When Cd2V2O7 (P-1) is measured, the volume is 12.79 Å³/atom (296 K, diffraction). With r2SCAN meta-GGA, we obtain for Cd2V2O7 (C2/m) a volume of 14.2 Å³/atom. When unstrained CoCl2 (R-3m) is measured, the ordered moment is 3 μB (for Co, neutron diffraction). Calculations on CdCl2-type CoCl2 (R-3m) (+1.6% strain along [11-20], no Poisson relaxation) with vdW-DF-cx yield a largest spin moment on one atom of 2.457 μB, an energy relative to the unstrained cell of 0.668 meV/atom and a uniaxial stress, positive in tension of 0.743 GPa. With TPSS, we obtain for HfMoN2F2 (P-4m2) a volume of 11.0 Å³/atom. With PET-MAD-S 1.6+D3(BJ) (machine-learned potential), we obtain for In3Ga2AlN6 (P3m1) (+0.5% strain applied along the [0001] axis) a volume of 13.2 Å³/atom. Calculations on HfSnS4 (P-4m2) with DFT (PBEsol) yield a volume of 20.8 Å³/atom. With DFT (PBEsol), we obtain for CdZn4SSe4 (Imm2) (remark: without LO-TO splitting) a highest zone-center phonon frequency of 292 cm-1. Calculations on Pb3WS6 (Fm-3m) (on the lattice of Ba3WS6) with DFT (PBE) yield a mean distance to the nearest neighbour of 2.711 Å and a mean distance from the Pb site to its first shell of neighbours of 3.563 Å. With rev-vdW-DF2, we obtain for Sn2SbAuTe5 (P3m1) a density of 7.364 g/cm³, a mean distance to the nearest neighbour of 3.019 Å, a lattice constant a of 4.367 Å, a lattice constant c of 16.31 Å and a mean distance from the Sn site to its 6 nearest neighbours of 3.133 Å.